First-principles data

At the DFT-r2SCAN level, rhombohedral Ba2Au6SiBi (R-3m) shows a field gradient Vzz (Bi) of 70.5 ×10²¹ V/m², a field gradient's asymmetry (Bi) of 0.00, a quadrupole coupling size (Bi) of 720 MHz and a highest NQR line (Bi) of 120 MHz. At the r2SCAN+rVV10 level, monoclinic K2Cu2UTe4 (C2/m) shows a field gradient Vzz (K) of -0.63 ×10²¹ V/m², a field gradient's asymmetry (K) of 0.10, a quadrupole coupling size (K) of 0.919 MHz, a highest NQR line (K) of 0.460 MHz, a field gradient Vzz (Cu) of 1.43 ×10²¹ V/m² and a field gradient's asymmetry (Cu) of 0.91. According to DFT-r2SCAN, RaCoAm2S5 (I4/mcm) has a net moment of 1.00 μB/atom. At the DFT-r2SCAN level, triclinic Li2Ca4Si4O13 (P-1) shows a mean Bader basin volume (Li) of 3.3 Å³, a mean Bader basin volume (Ca) of 11.9 Å³, a mean Bader basin volume (Si) of 2.8 Å³ and a mean Bader basin volume (O) of 16.7 Å³. According to DFT-r2SCAN, T′-neodymium cuprate (I4/mmm) has a hole mass (in the ab plane) of 0.34 m_e. According to DFT-r2SCAN, monoclinic Fe2Ni (C2/m) has a magnetisation of 2.16 T and a spin polarisation at Fermi level of -55 %. At the DFT-r2SCAN level, Ce5AcN6 (C2/m) shows a net moment of 0.30 μB/atom. At the DFT-r2SCAN level, monoclinic CsRbRuO4 (P2_1/m) shows a quadrupole coupling size (Rb) of 15.5 MHz, a highest NQR line (Rb) of 8.02 MHz, a field gradient Vzz (Ru) of 0.37 ×10²¹ V/m², a field gradient's asymmetry (Ru) of 0.80, a quadrupole coupling size (Ru) of 4.16 MHz and a highest NQR line (Ru) of 1.14 MHz. According to r2SCAN+rVV10, rhombohedral manganese ditelluride (R-3m) has a volume of 26.9 Å³/atom. In the lab, MnTe2 (Pa-3) shows a volume of 27.89 Å³/atom (diffraction). According to DFT-r2SCAN, tetragonal ZrPt7 (I4/mmm) has a shear modulus of 74.4 GPa, a Young's modulus of 203 GPa, a Poisson ratio of 0.36, a density of 19.1 g/cm³, a hydrostatic bulk modulus of 248 GPa and a universal anisotropy index of 0.86. According to DFT-r2SCAN, orthorhombic Hf5Ru6In (Immm) has a shear modulus of 106 GPa, a Young's modulus of 271 GPa, a Poisson ratio of 0.28, a density of 13.4 g/cm³, a hydrostatic bulk modulus of 208 GPa and a universal anisotropy index of 0.13. According to r2SCAN+rVV10, monoclinic AgSn2SbSe4 (P2/m) has a field gradient Vzz (Ag) of 0.53 ×10²¹ V/m², a field gradient's asymmetry (Ag) of 0.04, a field gradient Vzz (Sb) of -2.84 ×10²¹ V/m², a field gradient's asymmetry (Sb) of 0.67, a quadrupole coupling size (Sb) of 37.2 MHz and a highest NQR line (Sb) of 10.4 MHz. At the DFT-r2SCAN level, monoclinic RaCrTeO6 (C2) shows a distance to the next valence band of its spin of 0.25 eV. According to DFT-r2SCAN, monoclinic MnCo2Ni8 (C2/m) has a plasma frequency of 5.30 eV, a rms Fermi velocity of 3.94 ×10⁵ m/s, a resistivity times mean free path of 10.6 ×10⁻¹⁶ Ω m², a lowest plasma frequency of 5.04 eV, a highest plasma frequency of 5.57 eV and a resistivity times mean free path along best axis of 9.86 ×10⁻¹⁶ Ω m². According to DFT-r2SCAN, orthorhombic Fe5Ir7 (Cmmm) has a bulk modulus of 263 GPa. At the DFT-r2SCAN level, pašavaite (Pd3Pb2Te2) shows a wavelength (dip in reflectance) of 570 nm and a reflectance (dip in reflectance) of 46 %.